orthorhombic RuB₂, p-type conduction
functional: HSE06 + SOC
Seebeck coefficient at 600 K (doping 1e+18 per cm³): 2 μV/K
Seebeck coefficient at 600 K (doping 1e+19 per cm³): 2 μV/K
Seebeck coefficient at 600 K (doping 1e+20 per cm³): 2 μV/K
Seebeck coefficient at 600 K (doping 1e+21 per cm³): 2 μV/K

YBS₃ [P2₁/c, #14], p-type conduction
functional: r²SCAN + SOC
highest power factor over relaxation time (300 K): 11 ×10¹⁰ W/(m K² s)
highest power factor over relaxation time (600 K): 26 ×10¹⁰ W/(m K² s)
highest power factor over relaxation time (900 K): 33 ×10¹⁰ W/(m K² s)

Ca₂AlCrO₅ [Ima2, #46]
functional: r²SCAN+U
energy above hull: 2 meV/atom
density: 3.75 g/cm³

Ba₃Yb₄O₉ [R3, #146]
functional: r²SCAN
volume: 16.3 Å³/atom
measured: volume 16.37 Å³/atom (diffraction)